Computed values

(001)-oriented Ru₃Rh surface (Cmcm, #63), 4.3 Å film; DFT-PBE; density of states N(E) averaged over approximately EF ± 0.2 eV: 1.502 states/eV per atom
carbon (Fmmm, #69), substitutional nitrogen, 1 in 64; r2SCAN+rVV10; cell parameter a: 2.453 Å; b lattice parameter: 4.248 Å; avg. dopant–NN distance (3 neighbors): 1.404 Å
WPCl, neutral phosphorus-on-chlorine antisite in a sheet, 36-atom cell; DFT-HSE06 (remark: doubtful); electron affinity (EA): 6.3 eV
AlCu (R-3m, #166), zinc replacing aluminum, 1 in 16; DFT-PBE (remark: doubtful: it includes the strain energy of another functional's geometry); energy of substitution: 0.2 eV
CuPt-ordered Ga₀.₅Al₀.₅As, neutral arsenic vacancy (next to 1 Al and 3 Ga), 28-atom cell, from the pure elements; PET-MAD-S 1.6 (machine-learned potential); formation energy E_f: 3.9 eV
(10-10)-oriented TlIn surface (R-3m, #166), 4.0 Å film; PET-MAD-S 1.6 (machine-learned potential); surface energy γ: 0.4 J m⁻²
indium monosulfide, two-dimensional crystal; PW91; valence band maximum below the vacuum level: 6.5 eV
InGaSSe (P3m1, #156), two-dimensional crystal, 3 layers; DFT (LDA); electron affinity (EA): 5.1 eV
eta-AuSn4 (Ccce); DFT-r2SCAN; cell parameter a: 6.492 Å; b lattice parameter: 12.04 Å; c-axis lattice parameter: 6.535 Å; density: 8.737 g cm⁻³; average nearest-neighbour interatomic distance: 2.892 Å; shortest nearest-neighbor distance: 2.892 Å; vs measured: a = 6.516 Å (298 K, Bond X-ray diffractometry, on the paper's own axes); AuSn4 (Aea2): density = 8.931 g/cm³ (297.8 K, specific gravity of alloy at this composition)
(11-20)-oriented PbSiC₂ surface (P3m1, #156), 8.5 Å film; PET-OMat-S (machine-learned potential); surface energy γ: 0.9 J m⁻²
V₆GaSi (Pm-3, #200), germanium replacing gallium, 1 in 4; SCAN (remark: doubtful: it includes the strain energy of another functional's geometry); energy of substitution: -0.6 eV
(101)-oriented Th₂Ga surface (I4/mcm, #140), 9.1 Å film; DFT-PBEsol; surface energy γ: 1.4 J m⁻²
(11-20)-oriented lithium antimonate surface (R-3, #148), 10.4 Å film; DFT-PBEsol; valence band maximum below the vacuum level: 7.3 eV
Sn₃MgO₄, two-dimensional crystal; HSE06@PBE; calculated VBM–CBM gap: 3.5 eV
Ba₂HfZrO₆ (P4/mmm, #123); DFT-r2SCAN; atomic volume: 15 Å^3/atom
GeC₃Si₄O₁₆ (C2, #5); DFT-r2SCAN; atomic volume: 11 Å^3/atom